Simulation summary

TiZrHf2N4(11-20) in P3m1, 7.7 Å film / SOGGA / work function: 3.78 eV
Al2InN3(100) in Imm2, 9.6 Å film / HISS / electron affinity: 3.21 eV
Ag2SrS2 in P-3m1, lead replacing strontium, 1 in 9 / vdW-DF3-opt2 / calculated widest gap near the Fermi level: 0.985 eV / calculated gap between filled and empty levels: 0.985 eV
ZnCaPH(11-20) in R-3m, 9.9 Å film / LDA / ionization potential: 3.86 eV
TiBaS4 in C2/c / HSE06 / shortest distance between two atoms: 2.066 Å
Ta3NbV2C6 in P3m1, neutral C vacancy (site 6 of 6), 48-atom cell / PBEsol / density of states within about 0.4 eV of the Fermi level: 0.389 states/eV per atom
1T-PdSe2(11-20) in P-3m1, 7.5 Å film / r2SCAN+rVV10 (remark: doubtful: it includes the strain energy of another functional's geometry) / surface energy: 0.96 J/m2
HMgOF in Pmn21 / HSE06 (remark: doubtful: it includes the strain energy of another functional's geometry) / formation energy: -2.53 eV/atom
GaRuSr(101) in P4/nmm, 3.8 Å film / HSEsol / calculated band gap: 0.00 eV
AcFBrI in R3m, sheet, 3 layers / optB86b-vdW (remark: doubtful) / ionization potential: 6.61 eV
ordered In0.4Al0.6N(100) in C2, 7.3 Å film / PBEsol / electron affinity: 3.63 eV
Zr3Ta2AlC2 in P3m1, neutral Zr vacancy (site 2 of 3), 32-atom cell, from the pure elements / PET-OMat-S (machine-learned potential) / formation energy: 4.83 eV
CuCdSr4P2As2 in Cm / SevenNet-0 (machine-learned potential) / formation energy: -0.89 eV/atom
NiCa4O6 in R-3c, cobalt replacing nickel, 1 in 4 / EV93 / net spin moment of the cell: 0.998 μB / largest spin moment on one atom: 0.777 μB
ordered In0.5Ga0.5N in Amm2 / HSE06 / calculated widest gap near the Fermi level: 1.404 eV / calculated gap between filled and empty levels: 1.404 eV [lab value: In0.5Ga0.5N (alloy, wurtzite, P63mc): band gap 1.75 eV (film, 295 K, optical absorption)]
Ba2Sb2AsP3 in P1 / MACE-MPA-0 (machine-learned potential) / volume: 29.0 Å³/atom
Sn2Zn2PAs3 in C2, germanium replacing phosphorus, 1 in 4 / PBEsol / substitution energy: 0.94 eV
ZrO2, (110) thin film, about 7 Å thick / LDA / ionization potential: 6.13 eV
CuZn3Ga in Cmcm, (010) surface, 23.0 Å film / LDA (remark: doubtful: it includes the strain energy of another functional's geometry) / surface energy: 1.59 J/m2
Pb3Au(101) in I-42m, 8.0 Å film / LDA (remark: doubtful: it includes the strain energy of another functional's geometry) / surface energy: 0.58 J/m2
CaCo2P2 in P4/nmm, (100) surface, 11.5 Å film / HISS / calculated band gap: 0.00 eV
Nb2CSTe in P3m1, free-standing 2D crystal, 2 layers / rVV10 / cleavage energy: 0.62 J/m2
Fe3Ni5 in R3m, (11-20) surface, 4.9 Å film / r2SCAN / work function: 4.21 eV
AlPtFeHf in F-43m, neutral hafnium on the aluminum site, 32-atom cell, from the pure elements / rVV10 / formation energy: 0.64 eV